Calculated properties

With PBE, we obtain for SmCrSb3 in Pbcm, orthorhombic a V/N of 24.7 Å³ per atom.
As measured, unstrained CuI (F-43m) has a volume of 27.74 Å³/atom (diffraction). Calculations on gamma-CuI (-2.25% biaxial strain in the (111) plane) with GFN1-xTB (tight binding) yield a V/N of 28.9 Å³ per atom.
With PBE, we obtain for In2CuSn in P2_1/m, monoclinic a V/N of 23.6 Å³ per atom.
Calculations on LiFeNbO4 in Imma, orthorhombic with LDA yield an a of 5.806 Å, a lattice constant b of 6.081 Å, a lattice constant c of 8.480 Å, a density ρ of 4.874 g/cm^3 and a mean NN distance of 1.976 Å.
Calculations on CoIr in P-3m1, trigonal with SCAN (remark: doubtful: it includes the strain energy of another functional's geometry) yield a ΔEf of 0.03 eV atom⁻¹.
Calculations on trigonal Y2O2S (+1% biaxial strain in the (11-20) plane) with PBEsol yield a calculated smallest valence-to-conduction band gap at the same k-point of 3.109 eV.
Experimentally, Ag (P63/mmc) has a = 2.93, c = 4.79 Å (diffraction). Experimentally, Ag (cubic, Fm-3m) has a density of 10.49 g/cm³. With PBEsol, we obtain for hcp Ag (started as hcp) a density ρ of 10.73 g/cm^3, a mean NN distance of 2.868 Å, an a of 2.870 Å, a lattice constant c of 4.681 Å and a minimum nearest-neighbour distance for Ag of 2.868 Å.
With LDA, we obtain for Fe5Co4Pt in P4/mmm, tetragonal an electronic density of states near the Fermi level (within about 0.2 eV) of 0.903 states/eV per atom, a spin polarization near the Fermi level of -59.01 % and a maximum site-projected spin moment of 2.695 μB.
Measurements on PbSe (halite, Fm-3m) find a band gap of 0.27 eV. With HSE06@PBE, we obtain for PbSe in Cmcm, orthorhombic (remark: doubtful: the k-points may have missed a band edge, or a crossing of bands) a calculated VBM–CBM gap of 1.16 eV.
Calculations on K3ClBr2 in P3m1 (P3m1 order with 12% unlike pairs) with PBEsol+D3 (remark: doubtful: it includes the strain energy of another functional's geometry) yield a total energy minus that of the P-6m2 configuration in which 38% of pairs are unlike of 0.894 meV per atom.
Calculations on Ga4Al3As7 in Cm, monoclinic (+2.4% biaxial strain in the (100) plane, other dimensions held) with LDA yield a hole effective mass (harmonic mean over directions) of 0.109 m_0, a strain energy of 14.32 meV per atom and an average in-plane normal stress (+ tensile, − compressive) of 4.045 GPa.
Calculations on CaMgAsI in Pmm2, orthorhombic (+2% biaxial strain in the (001) plane) with HSE06@PBE yield a calculated VBM–CBM gap of 1.80 eV.
Calculations on ordered In0.5Ga0.5S in P4/mmm, tetragonal with r2SCAN (remark: without LO-TO splitting) yield a highest Γ-point phonon frequency of 254 cm-1.
Calculations on VTi2ZrN4 in P2/m, monoclinic with PBE yield an electronic density of states near the Fermi level (within about 0.2 eV) of 0.398 states/eV per atom, a spin polarization near the Fermi level of -4.31 % and a maximum site-projected spin moment of 1.331 μB.
Calculations on Hf2SiC3 in Cm with PET-OMat-S (machine-learned potential) yield a V/N of 12.2 Å³ per atom.
With PET-OMAD-S (machine-learned potential), we obtain for Zr4AlIn in P-6m2 (remark: without LO-TO splitting) a highest Γ-point phonon frequency of 276 cm-1.
With GW (G0W0@PBE), we obtain for ordered Cd0.25Mg0.75S0.75Te0.25 in P3m1, trigonal a calculated smallest valence-to-conduction band gap at the same k-point of 2.216 eV.
Calculations on InI in Pm-3m, cubic with PET-MAD-S 1.6 (machine-learned potential) yield a G_VRH of 8.05 GPa, an E_Hill of 21.14 GPa, a second-order elastic constant C11 of 33.01 GPa, a second-order elastic constant C12 of 11.79 GPa, a second-order elastic constant C44 of 6.68 GPa and a Poisson's ratio (Hill) of 0.313.
Calculations on PdAu3 in C2/m, monoclinic (+0.8% biaxial strain in the (100) plane) with SevenNet-l3i5 (machine-learned potential) yield a V/N of 17.5 Å³ per atom.
Calculations on ordered SnS1.5Te0.5 in Ima2, orthorhombic with PBE yield a maximum first-shell S–neighbour separation r_max of 2.662 Å.
In experiments on BaFe2Se4 (I4/m), the ordered moment is 2.09 μB (for Fe, at 2 K, by neutron diffraction, on a powder). With PBEsol, we obtain for BaFe2Se4 in P6_322, hexagonal a maximum site-projected spin moment of 2.865 μB.
With PET-OMat-S (machine-learned potential), we obtain for ordered In0.75Ga0.25P in P-43m, cubic (-2.4% uniaxial strain along [110]) a min. optical phonon freq. at Γ (imag. as negative) of 63.78 cm-1.
With PBE+D3(BJ), we obtain for ordered Mg0.5Cd0.5S5 in C2/m, monoclinic (remark: doubtful) a hole effective mass (harmonic mean over directions) of 0.591 m_0.
Calculations on InAlSb2 in P-4m2 (+0.5% uniaxial strain along [100]) with PBEsol yield a lattice constant c of 6.316 Å, a density ρ of 5.014 g/cm^3, a mean NN distance of 2.718 Å, a minimum distance from Al to its nearest neighbors of 2.687 Å, a maximum first-shell Al–neighbour separation r_max of 2.691 Å and a strain averaged over the two transverse directions of -0.139 %.